Calculated properties

- YFeGe₂O₇ in P2₁/c, No. 14: r2SCAN+U largest atomic moment 3.92 μB, magnetisation 0.00 T, lead of parallel spins over the best other order -5 meV per magnetic atom
- TlFe(BO₃)₂ in R-3, No. 148: HSE06 hybrid DFT largest atomic moment 4.11 μB, magnetisation 0.00 T, lead of parallel spins over the best other order -10 meV per magnetic atom
- BeTi16V7O40 in P1: r2SCAN+U largest atomic moment 2.02 μB, magnetisation 0.05 T, lead of parallel spins over the best other order -2 meV per magnetic atom
- BaCoS₂ (barium cobalt sulfide) in P2₁/m, No. 11: r2SCAN meta-GGA largest atomic moment 2.22 μB, magnetisation 0.00 T, lead of parallel spins over the best other order -132 meV per magnetic atom; vs expt.: BaCoS2 (P4/nmm): ordered moment = 3 μB (for Co, roughly, by neutron diffraction, on a powder)
- LaCu2NiFe4O12 in Immm: r2SCAN+U largest atomic moment 3.90 μB, magnetisation 0.00 T, lead of parallel spins over the best other order -133 meV per magnetic atom
- Cs₂CuMnSe₂S₂ in Fdd2, No. 43: r2SCAN meta-GGA (remark: the magnetic order is undecided) largest atomic moment 2.26 μB, magnetisation 0.09 T, lead of parallel spins over the best other order 1 meV per magnetic atom
- PbVO₃ (lead vanadium oxide) in P4mm, No. 99: r2SCAN meta-GGA largest atomic moment 0.70 μB, magnetisation 0.00 T, lead of parallel spins over the best other order -19 meV per magnetic atom
- YbRh₃Ge₂ (ytterbium rhodium germanide) in Imma, No. 74: r2SCAN meta-GGA largest atomic moment 0.38 μB, magnetisation 0.00 T, size of the spin polarisation at Fermi level 0.00 %, lead of parallel spins over the best other order -13 meV per magnetic atom
- Zn₂CoTa₂O₈ (zinc cobalt tantalum oxide) in C2/c, No. 15: r2SCAN+U (remark: the magnetic order is undecided) largest atomic moment 2.63 μB, magnetisation 0.24 T, lead of parallel spins over the best other order 0.0 meV per magnetic atom
- Sr₇Ru₂O₁₂ (strontium ruthenium oxide) in Pbam, No. 55: r2SCAN meta-GGA largest atomic moment 1.58 μB, magnetisation 0.00 T, lead of parallel spins over the best other order -21.7 meV per magnetic atom
- intermetallic MnPd₄Cd₃ in P2₁/m, No. 11: r2SCAN meta-GGA largest atomic moment 4.26 μB, magnetisation 0.00 T, size of the spin polarisation at Fermi level 0.00 %, lead of parallel spins over the best other order -17 meV per magnetic atom
- NiHg₂O (nickel mercury oxide) in R3m, No. 160: r2SCAN meta-GGA (remark: the magnetic order is undecided) largest atomic moment 1.42 μB, magnetisation 0.31 T, size of the spin polarisation at Fermi level 1 %
- AgHgRu₂O₇ (silver mercury ruthenium oxide) in Imma, No. 74: r2SCAN meta-GGA (remark: the magnetic order is undecided) largest atomic moment 1.19 μB, magnetisation 0.00 T, size of the spin polarisation at Fermi level 0.00 %, lead of parallel spins over the best other order -34 meV per magnetic atom
- Sm₂Mg₂NiCuBi₄ in P3m1, No. 156: HSE06+D3 (remark: 4f moments left out) largest atomic moment 0.96 μB, magnetisation 0.00 T, lead of parallel spins over the best other order -3 meV per magnetic atom
- GaTi3O8 in P-1: r2SCAN+U (remark: the magnetic order is undecided) largest atomic moment 0.64 μB, magnetisation 0.09 T, lead of parallel spins over the best other order 0.0 meV per magnetic atom
- Ca₁₁AgCo₈Ge₁₂O₄₈ in C2, No. 5: r2SCAN+U (remark: the magnetic order is undecided) largest atomic moment 3.07 μB, magnetisation 0.01 T, lead of parallel spins over the best other order -10 meV per magnetic atom
- Mn₁₁GaGe₁₁BO₃₆ in P1, No. 1: HSE06 hybrid DFT (remark: the magnetic order is undecided) largest atomic moment 4.23 μB, magnetisation 0.08 T, lead of parallel spins over the best other order -21 meV per magnetic atom
- VMnSn₂Sb₂ (vanadium manganese tin antimonide) in F222, No. 22: r2SCAN+rVV10 largest atomic moment 3.61 μB, magnetisation 0.22 T, size of the spin polarisation at Fermi level 1 %, lead of parallel spins over the best other order 42 meV per magnetic atom
- Y₃Si₂ (yttrium silicide) in P4/mbm, No. 127: r2SCAN meta-GGA (remark: the magnetic order is undecided) largest atomic moment 0.12 μB, magnetisation 0.07 T, size of the spin polarisation at Fermi level 16 %
- orthorhombic Mn₂B in Fddd, No. 70: r2SCAN meta-GGA largest atomic moment 2.55 μB, magnetisation 0.00 T, size of the spin polarisation at Fermi level 0.00 %, lead of parallel spins over the best other order -316 meV per magnetic atom
- LiMg₂AlV₄O₈ in C222, No. 21: r2SCAN+U largest atomic moment 2.18 μB, magnetisation 0.00 T, lead of parallel spins over the best other order -252.2 meV per magnetic atom
- MgTcSi₆₂ (magnesium technetium silicide) in R3m, No. 160: r2SCANh (remark: the magnetic order is undecided) largest atomic moment 2.34 μB, magnetisation 0.03 T
- CoNb₂O₃ (cobalt niobium oxide) in P4/mmm, No. 123: GGA-PBEsol largest atomic moment 1.19 μB, magnetisation 0.00 T, size of the spin polarisation at Fermi level 0.00 %, lead of parallel spins over the best other order -77 meV per magnetic atom
- intermetallic VPd₂ in Immm, No. 71: r2SCAN meta-GGA largest atomic moment 1.57 μB, magnetisation 0.00 T, size of the spin polarisation at Fermi level 0.00 %, lead of parallel spins over the best other order -121 meV per magnetic atom
- LiGdAg₃Ir₃(SO₄)₈ in C2, No. 5: r2SCAN meta-GGA (remark: the magnetic order is undecided) largest atomic moment 6.90 μB, magnetisation 0.14 T, lead of parallel spins over the best other order 0.0 meV per magnetic atom
- Li4Mn11O24 in C2/m: r2SCAN+U (remark: the magnetic order is undecided) largest atomic moment 2.69 μB, magnetisation 0.94 T, lead of parallel spins over the best other order 0.0 meV per magnetic atom
- Ta3Co2Sb2 in I4/mmm: r2SCAN meta-GGA largest atomic moment 1.56 μB, magnetisation 0.00 T, size of the spin polarisation at Fermi level 0.00 %, lead of parallel spins over the best other order -22 meV per magnetic atom
- intermetallic CeCoSn₂ in P2₁/m, No. 11: r2SCAN meta-GGA largest atomic moment 1.26 μB, magnetisation 0.00 T, size of the spin polarisation at Fermi level 0.00 %
- HfVO₃ (hafnium vanadium oxide) in R-3, No. 148: HSE06 hybrid DFT largest atomic moment 2.23 μB, magnetisation 0.00 T, lead of parallel spins over the best other order -117 meV per magnetic atom
- Co₂Th₃N₅ (cobalt thorium nitride) in Immm, No. 71: r2SCAN+rVV10 largest atomic moment 0.84 μB, magnetisation 0.00 T, size of the spin polarisation at Fermi level 0.00 %, lead of parallel spins over the best other order -10 meV per magnetic atom
- Ni₅Cr₂O₈ (nickel chromium oxide) in Immm, No. 71: r2SCAN+U largest atomic moment 2.53 μB, magnetisation 0.16 T, lead of parallel spins over the best other order -70.5 meV per magnetic atom
- GdCuGaGe₂₄Si₃₂P₅ in P1, No. 1: r2SCAN meta-GGA (remark: the magnetic order is undecided) largest atomic moment 6.99 μB, magnetisation 0.06 T, lead of parallel spins over the best other order 0.0 meV per magnetic atom